tin niobium oxide Sn2Nb2O7 [C2/m, #12] by DD-r2SCANH+SOC => calculated Eg 2.94 eV [experiment: Sn2Nb2O7 (Fd-3m): band gap 2.3 eV (powder, diffuse reflectance absorption edge)]
calcium yttrium gallium silicide CaYGaSi [Amm2, #38] by r2SCAN => volume 23.7 Å³/atom
ordered PbBe2S1.5Se1.5 [P3m1, #156], keeping the Hg2Be4S3Se3 lattice by vdW-DF3-opt2 (remark: doubtful: the gap is so narrow that the bands may be crossed or inverted) => calculated direct gap Eg,dir 0.282 eV
ordered In2Sb0.5P0.5Bi [I-4, #82], (001) in-plane biaxial strain of +2% by HSE06 => calculated Eg 0.00 eV